rev-vdW-DF2 gives cubic AgAl3 (Pm-3m, no. 221) a density of states within about 0.2 eV of the Fermi level of 0.330 states/eV per atom.
SevenNet-0 (machine-learned potential) gives tetragonal Si7Sn (I-42m, no. 121) a volume of 22 Å³/atom.
WC gives antifluorite dilithium oxide (applied [001]–[110] shear of +2.25%) a calculated smallest direct gap of 4.968 eV.
DFT-r2SCAN gives cubic zirconium trialuminide (Pm-3m, no. 221) (using the ZrIr3 cell parameters) a density of states within about 0.2 eV of the Fermi level of 0.388 states/eV per atom, a mean Fermi velocity of 7.859 10⁵ m/s, a shear modulus (Hill average) of 102.0 GPa, a Young's modulus (Hill average) of 252.4 GPa, an elastic constant C11 of 271.9 GPa and an elastic constant C12 of 104.3 GPa. When unstrained ZrAl3 (I4/mmm) is measured, the Young's modulus is 200 GPa (295 K, Berkovich nanoindentation).
DFT-PBEsol gives rhombohedral As2K4Zn (R-3m, no. 166) a shear modulus (Hill average) of 7.89 GPa, a Young's modulus (Hill average) of 20.43 GPa, an elastic constant C11 of 29.96 GPa, an elastic constant C12 of 9.65 GPa, an elastic constant C13 of 7.25 GPa and an elastic constant C33 of 41.13 GPa.
PET-OMAD-S (machine-learned potential) predicts that CuPt-ordered As2GaIn (R3m, no. 160) has an elastic constant C44 of 25.12 GPa, a Poisson's ratio (Hill average) of 0.284, a Vickers hardness (empirical estimate) of 4.353 GPa, a longitudinal speed of sound in a polycrystal of 4.193 km/s, a transverse speed of sound in a polycrystal of 2.302 km/s and an elastic Debye temperature of 259.5 K.
DFT-PBEsol gives TiW3Al2C2 (P3m1) a density of states within about 0.2 eV of the Fermi level of 0.416 states/eV per atom, a shear modulus (Hill average) of 118.5 GPa, a Young's modulus (Hill average) of 295.6 GPa, an elastic constant C11 of 319.8 GPa, an elastic constant C12 of 73.56 GPa and an elastic constant C13 of 163.9 GPa.
DFT (LDA) gives rocksalt lead monosulfide (orthorhombic Pmmn starting cell) an energy of formation of -0.6 eV/atom. Measurements on PbS (Fm-3m) find a formation enthalpy of -100.4 kJ/mol (298 K).
DFT-PBEsol predicts that tetragonal AgRuTiW (P4mm, no. 99) has a resistivity times mean free path, ρλ (mean over directions) of 15.49 10⁻¹⁶ Ω m², a resistivity times mean free path, ρλ (in the basal plane) of 11.59 10⁻¹⁶ Ω m², a resistivity times mean free path, ρλ (along c) of 47.38 10⁻¹⁶ Ω m², a Poisson's ratio (Hill average) of 0.331, a longitudinal speed of sound in a polycrystal of 4.848 km/s and a transverse speed of sound in a polycrystal of 2.438 km/s.
DFT (LDA) gives rutile SnO2 (P42/mnm) (-0.8% biaxial strain in the (001) plane) a mean electron mass of 0.18 m_e. When unstrained SnO2 (P42/mnm) is measured, the electron mass is 0.3 m_e (density-of-states).
DFT-PBEsol predicts that hexagonal AuGeLa (P63mc, no. 186) (uniaxial strain ε = +0.8% along [0001]) has a volume of 23 Å³/atom. As measured, unstrained AuGeLa (P63mc) has a volume of 23.45 Å³/atom (diffraction).
DFT-PBE predicts that MgZnO2 (P-6m2) (-1% biaxial strain in the (0001) plane) has a hole mass (harmonic mean over directions) of 0.995 m_e.
DFT-PBE gives Nb (Im-3m) (at 1.5 GPa) a bulk modulus of 174 GPa. In the lab, Nb (Im-3m) at ambient pressure shows a bulk modulus of 170 GPa.
DFT-PBEsol predicts that antifluorite disodium telluride (P = 2 GPa) has a lattice constant a of 7.057 Å, a density of 3.281 g/cm³, a mean distance to the nearest neighbour of 3.056 Å, a shortest distance from Te to its first shell of neighbours of 3.056 Å, a longest distance from Te to its first shell of neighbours of 3.056 Å and a change in volume of -7.961 %. Experimentally, Na2Te (Fm-3m) at ambient pressure has a density of 2.9 g/cm³. Experimentally, Na2Te (fluorite, Fm-3m) at ambient pressure has a = 7.31 Å (X-ray diffraction).
DFT (LDA) gives orthorhombic InN4Sc2Y (Cmmm, no. 65) a calculated smallest direct gap of 0.691 eV.
DFT-PBEsol predicts that osbornite (titanium(III) nitride) has an electron-phonon coupling constant λ of 0.671 and an electrons' mean free path at 300 K of 4.355 nm.